Simulation summary

ordered In0.5Ga0.5P0.25Sb0.75 [No. 8], at 1.5 GPa by HSE06 → calculated smallest direct gap 0.785 eV
AlBF4 [No. 121] by PBEsol → calculated smallest direct gap 3.686 eV
BaCdMgTe3 [Cmcm] by HSE06 → calculated smallest direct gap 1.675 eV
BaGeF4 [Amm2] by DD-r2SCANH → calculated smallest direct gap 8.076 eV
PbCl2-type calcium fluoride by sX-LDA → calculated smallest direct gap 9.953 eV; vs experiment: CaF2 (fluorite, Fm-3m): smallest direct gap = 11.7 eV (single crystal, Γ15-Γ1 interband transition, above exciton peak, reflection spectra)
ScHBrI [R3m] by HSE12 → calculated smallest direct gap 3.630 eV
CsLiZrF6 [No. 149] by LDA → calculated smallest direct gap 6.952 eV
ordered Zn0.5Cd0.25Hg0.25S0.75Se0.25 [No. 38], +0.75% biaxial strain in the (100) plane by HSE06 → calculated smallest direct gap 1.493 eV, energy relative to the unstrained cell 0.920 meV/atom, mean in-plane stress, positive in tension 0.833 GPa
RbCuO [No. 139] by r2SCAN+D3(BJ) → calculated smallest direct gap 1.550 eV
Se2S [C2] by DD-RSH-CAM → calculated smallest direct gap 3.250 eV
YNiSb [F-43m], -3.6% biaxial strain in the (001) plane, other dimensions held by PBEsol → calculated smallest direct gap 1.302 eV
Mg3BeN2O [P4/mmm] by AM05 → calculated smallest direct gap 1.411 eV
ScAlCO [P63mc] by HSE06 → calculated smallest direct gap 3.448 eV
monoclinic hafnium oxide, +1% biaxial strain in the (010) plane by r2SCAN → calculated smallest direct gap 4.682 eV; vs experiment: unstrained HfO2 (monoclinic, P21/c): smallest direct gap = 5.61 eV (powder, 300 K, diffuse reflectance)
Cd3PClI2 [No. 6] by DSH → calculated smallest direct gap 2.884 eV
ordered Cd0.4Zn0.6O [No. 160], on the lattice of Mg2Zn3O5 by PBE0 → calculated smallest direct gap 2.181 eV; vs experiment: Cd0.4Zn0.6O (alloy, wurtzite, P63mc): optical gap = 2.95 eV (direct, electrodeposited polycrystalline film, optical transmission)
In4Ga2P5As [P3m1] by HSE06 → calculated smallest direct gap 0.873 eV, hole mass (harmonic mean over directions) 0.217 m_e
HgHBr [No. 1] by r2SCAN50 → calculated smallest direct gap 5.008 eV
SrSO4 [I41/amd] by PBEsol+D3 → calculated smallest direct gap 5.604 eV
Li4AgCl5 [R3m], +2% uniaxial strain along [1-100] by HSE12s → calculated smallest direct gap 4.402 eV
indium arsenate [No. 88] by r2SCANh → calculated smallest direct gap 3.375 eV
copper(I) phosphide [No. 221] by HSEsol → calculated smallest direct gap 1.237 eV
TiSiC2 [P63mc], -4.5% biaxial strain in the (10-10) plane by DD-r2SCANH → calculated smallest direct gap 1.528 eV
silicon carbide [No. 44], +0.75% biaxial strain in the (010) plane by HSE06 → calculated smallest direct gap 2.553 eV; vs experiment: unstrained SiC (cubic, F-43m): smallest direct gap = 6.0 eV (300 K)